{"formula": "InAlAsSb", "sg": "Pmm2, #25", "xc": "GGA-PBE", "average volume per atom [Å3/atom]": 29.9}
{"formula": "GeSiO4", "sg": "Cmmm", "case": "+1% biaxial strain in the (001) plane", "xc": "GGA-PBEsol", "average volume per atom [Å3/atom]": 8.7}
{"formula": "WC-type tantalum monoarsenide", "case": "(0001) biaxial strain, ε = +1.5%", "xc": "PET-MAD-S 1.6 (machine-learned potential)", "average volume per atom [Å3/atom]": 17.7}
{"formula": "columbium", "measured": "volume 18.56 Å³/atom (diffraction)", "xc": "MACE-MPA-0 (machine-learned potential)", "average volume per atom [Å3/atom]": 18.2}
{"formula": "perovskite RbMnF3", "sg": "Pm-3m", "xc": "SevenNet-0 (machine-learned potential)", "average volume per atom [Å3/atom]": 16.1}
{"formula": "2H-metallic silver", "case": "initial structure: hcp", "measured": "volume 17.81 Å³/atom (diffraction)", "xc": "DFT-LDA", "average volume per atom [Å3/atom]": 16.3}
{"formula": "Al2Ga3P3As2", "sg": "R3m, #160", "xc": "MACE-MPA-0 (machine-learned potential)", "average volume per atom [Å3/atom]": 21.9}
{"formula": "InLu3N4", "sg": "C2/c, #15", "xc": "PET-MAD-S 1.6 (machine-learned potential)", "average volume per atom [Å3/atom]": 13.0}
{"formula": "Ga5P2As2Sb", "sg": "I-4m2", "xc": "GGA-PBE", "average volume per atom [Å3/atom]": 23.7}
{"formula": "Cd2SSe", "sg": "P3m1", "xc": "r²SCAN", "average volume per atom [Å3/atom]": 27.2}
{"formula": "dimanganese diphosphate", "sg": "P2_1/c, #14", "case": "(001) biaxial strain, ε = -0.8%", "measured": "unstrained Mn2P2O7 (C2/m): volume 11.45 Å³/atom (diffraction)", "xc": "MACE-MPA-0 (machine-learned potential)", "remark": "not the ground state", "average volume per atom [Å3/atom]": 11.9}
{"formula": "chalcopyrite copper aluminium disulphide", "case": "uniaxial [100] strain of -1%", "measured": "unstrained CuAlS2 (I-42d): volume 18.38 Å³/atom (diffraction)", "xc": "GGA-PBE", "average volume per atom [Å3/atom]": 18.7}
{"formula": "spinel zinc gallium oxide", "sg": "Fd-3m, #227", "case": "uniaxial [111] strain of +2.4%", "xc": "GGA-PBEsol", "average volume per atom [Å3/atom]": 10.5}
{"formula": "Sc3YP4", "sg": "R-3m, #166", "xc": "PET-OMAD-S (machine-learned potential)", "average volume per atom [Å3/atom]": 19.0}
{"formula": "ReHfS2Se2", "sg": "P3m1, #156", "case": "(0001) biaxial strain, ε = +3%", "xc": "rev-vdW-DF2", "average volume per atom [Å3/atom]": 22.1}
{"formula": "Na3LiS4", "sg": "P-3m1", "case": "+2.4% biaxial strain in the (0001) plane", "xc": "GGA-PBEsol", "average volume per atom [Å3/atom]": 21.1}
{"formula": "TaPb2ScO6", "sg": "Pmm2, #25", "case": "uniaxial [001] strain of -2%", "xc": "GGA-PBE", "average volume per atom [Å3/atom]": 14.0}
{"formula": "Ti2NaCP", "sg": "P4mm, #99", "xc": "MACE-MPA-0 (machine-learned potential)", "average volume per atom [Å3/atom]": 19.3}
{"formula": "L12 PdCu3", "sg": "Pm-3m", "measured": "volume 12.56 Å³/atom (diffraction)", "xc": "GGA-PBE", "average volume per atom [Å3/atom]": 12.8}
{"formula": "vanadium-gallium", "sg": "P6_3/mmc, #194", "xc": "SevenNet-0 (machine-learned potential)", "average volume per atom [Å3/atom]": 14.2}
{"formula": "MnCd2Te3", "sg": "Cm, #8", "case": "uniaxial [010] strain of +1%", "xc": "GGA-PBEsol", "average volume per atom [Å3/atom]": 32.3}
{"formula": "Re4GdSi2", "sg": "P4_2/mnm, #136", "xc": "PBE+U", "average volume per atom [Å3/atom]": 16.3}
{"formula": "ordered Sn0.25Ge0.75Se", "sg": "Pm, #6", "xc": "SevenNet-l3i5 (machine-learned potential)", "average volume per atom [Å3/atom]": 25.4}
{"formula": "GaZn3Ni3Sb", "sg": "Amm2, #38", "xc": "GGA-PBEsol", "average volume per atom [Å3/atom]": 13.4}
{"formula": "ordered PdGe0.5Si0.5", "sg": "Pmn2_1, #31", "case": "(010) biaxial strain, ε = -3%", "xc": "GGA-PBEsol", "average volume per atom [Å3/atom]": 14.8}
{"formula": "Eu2Zn5In", "sg": "Cmcm", "xc": "PBE+U", "average volume per atom [Å3/atom]": 22.7}
{"formula": "Ge2ZrTiO6", "sg": "Pmm2", "xc": "SevenNet-0 (machine-learned potential)", "average volume per atom [Å3/atom]": 13.6}
{"formula": "AlInO3", "sg": "Cm, #8", "case": "(010) biaxial strain, ε = +1.6%", "xc": "PET-OMAD-S (machine-learned potential)", "average volume per atom [Å3/atom]": 11.4}
{"formula": "Ta2NbSi6", "sg": "C222", "case": "-1.2% uniaxial strain along [010]", "xc": "PET-MAD-S 1.6 (machine-learned potential)", "average volume per atom [Å3/atom]": 14.2}
{"formula": "Al2GaInP4", "sg": "P-4m2, #115", "xc": "GGA-PBE", "average volume per atom [Å3/atom]": 22.1}
{"formula": "h-RuHfP", "xc": "rev-vdW-DF2", "average volume per atom [Å3/atom]": 15.0}
{"formula": "HgNi", "sg": "Pm-3m, #221", "measured": "HgNi (P4/mmm): volume 13.99 Å³/atom (diffraction)", "xc": "GGA-PBEsol", "average volume per atom [Å3/atom]": 14.8}